DFT results

At the r²SCAN+rVV10 level, Mo substituting for V in NiVO4 (Imma) (1 in 6) (remark: doubtful: it includes the strain energy of another functional's geometry) shows a substitution energy of 0.75 eV.
At the MACE-MPA-0 (machine-learned potential) level, tetragonal ZrFe₄Si₂ (#136) shows a volume per atom of 12.7 Å3/atom.
At the HSE06 level, a neutral As vacancy in BaCa2As2O8 (R-3) (26-atom cell) shows a net magnetic moment of the simulation cell (spin only) of 1 Bohr magnetons.
At the DD-RSH-CAM level, the neutral O self-interstitial (Oᵢ) in rhombohedral YZnAsO (#166) (simulation box of 32 atoms) shows a computed largest eigenvalue gap in the neighborhood of the Fermi level of 1.429 eV and a computed ε(lowest unoccupied) − ε(highest occupied) of 1.429 eV. As measured, undoped YZnAsO (P4/nmm) has a band gap of 1.9 eV (optical).
At the OFR2 level, palladium (Pd) shows a D(E) averaged from about 0.4 eV below to about 0.4 eV above EF of 1.794 states/eV per atom.
According to r²SCAN, rhombohedral BaMoF₆(11-20) (#166) (7.5 Å thick) has a magnetic moment per atom of 0.25 Bohr magnetons per atom.
According to r²SCAN+D3(BJ), a 2D sheet of rhombohedral Cu₂SnCl₆ (#146) (4-layer-thick film) has an energy of cleavage of 0.27 J/m2.
At the r²SCAN level, a neutral La interstitial in La2Au4InGa3 (P-4m2) (30-atom cell) shows a maximum host-atom displacement of 2.271 Å.
According to r²SCAN+SOC, hexagonal BaPt₂In (#194) (remark: doubtful: it includes the strain energy of another functional's geometry) has an E_form of -0.73 eV atom⁻¹.
At the PBEsol level, Ti6Ni7 (R-3m) (remark: without LO-TO splitting) shows a maximum zone-center phonon frequency (no LO-TO splitting) of 375 cm-1.
According to r²SCAN, trigonal BaSc₂S₃(11-20) (#164) (7.6 Å thick) has a mean nearest-neighbor separation of 2.621 Å, a slab thickness between the outermost nuclei of 6.421 Å and a min. internuclear distance of 2.471 Å.
According to LDA, a substitutional Au impurity at the Ta site (Au_Ta) (site 1 of 2) in 4Hb-tantalum(IV) selenide (#194) (25% Au substitution) has a D(E) averaged from about 0.4 eV below to about 0.4 eV above EF of 0.645 states/eV per atom.
At the HSE06 level, monoclinic CdGa₂SnO₆(001) (#15) (5.5 Å thick) shows a surface energy of 0.73 J/m2.
According to PBEsol, the neutral O vacancy (V_O) (site 3 of 3) in orthorhombic CaMg₃O₄ (#47) (32-site supercell, all Δμ = 0 relative to the elemental phases) has a formation energy E_f of 6.64 eV.
According to HSE06, a 2D sheet of WMo₂S₅Te (remark: doubtful) has an IP of 5.59 eV.
According to CHGNet 0.3.0 (machine-learned potential), monoclinic MoCo₄ (#12) has a volume per atom of 11.5 Å3/atom.
According to r²SCAN, the (110) face of cubic manganese aluminum (MnAl) (#221) (14.4 Å thick) has a surface energy of 1.46 J/m2.
At the mTASK level, rhombohedral Co₄NiCu₂(11-20) (#166) (6.2 Å thick) shows a D(E) averaged from about 0.2 eV below to about 0.2 eV above EF of 0.612 states/eV per atom, a spin polarization around the Fermi energy of -57.51 % and a max. atomic spin moment ms of 2.139 Bohr magnetons.
According to HISS+SOC, orthorhombic Li₄CuNBr₂(100) (#71) (9.1 Å thick) has a computed minimum direct energy gap of 1.244 eV.
At the r²SCAN level, a neutral Pd-on-Mg antisite in Mg2TiPd9 (P4/mmm) (48-atom cell, from the pure elements) shows a formation energy E_f of 1.65 eV.
At the BEEF-vdW level, LaY2Fe2Ni7 (C2) shows a spin polarization around the Fermi energy of -45.49 % and a max. atomic spin moment ms of 2.425 Bohr magnetons.
At the SevenNet-l3i5 (machine-learned potential) level, tetragonal TaNi₂Ge₃ (#123) (remark: doubtful: it relaxed to a cell whose proportions differ from the given one's by over 8%) shows a volume per atom of 14.3 Å3/atom.
According to r²SCAN+SOC, orthorhombic Ta₃MoSi₂(110) (#42) (4.3 Å thick) (remark: doubtful) has a vacuum work function of 4.02 eV.
At the r²SCAN level, a substitutional Ge impurity at the Cu site (Ge_Cu) in orthorhombic copper zinc silicon selenide (on 1 of 8 sublattice sites) shows an a-axis lattice constant of 7.672 Å, a unit-cell edge length b of 6.897 Å, a unit cell dimension c of 6.532 Å and a volumetric strain based on volume per atom of 2.238 %.
According to PBEsol, a neutral Ti-on-Mo antisite defect (Ti_Mo) in tetragonal Ti₂MoSi₂ (#127) (40-site supercell, all Δμ = 0 relative to the elemental phases) has a formation energy E_f of -0.40 eV.
According to BEEF-vdW, orthorhombic Co₂Pt₆Ni (#69) (remark: doubtful: it includes the strain energy of another functional's geometry) has an E_form of -0.08 eV atom⁻¹.
At the Stillinger-Weber (force field) level, Cd5Hg7S12 (Pm) shows a transverse acoustic velocity vT in polycrystalline form of 2.176 km/s and a Debye temperature derived from elastic moduli of 247.4 K.
At the PBEsol level, a substitutional Fe impurity at the Pd site (Fe_Pd) (site 3 of 4) in tetragonal HfPd₉Zn₂ (#123) (on 1 of 18 sublattice sites) shows a D(E) averaged from about 0.4 eV below to about 0.4 eV above EF of 0.697 states/eV per atom, a spin polarization around the Fermi energy of -9.92 %, a net magnetic moment of the simulation cell (spin only) of 4.614 Bohr magnetons and a max. atomic spin moment ms of 3.271 Bohr magnetons.
At the PBEsol level, trigonal YGaN₂ (#156) shows a computed largest eigenvalue gap in the neighborhood of the Fermi level of 0.926 eV and a computed ε(lowest unoccupied) − ε(highest occupied) of 0.926 eV.
At the WC level, a (001) surface slab of Au₂Al (roughly 11 Å in thickness, outermost Au sites occupied by Cu) shows a vacuum work function of 4.41 eV.
At the HSE06 level, tetragonal lithium aluminum diselenide (LiAlSe₂) (#122) shows a volume per atom of 23.1 Å3/atom.
According to PBEsol, the (110) surface of Zr2VN2 (C2/m) (8.2 Å film) has a surface energy of 2.82 J/m2.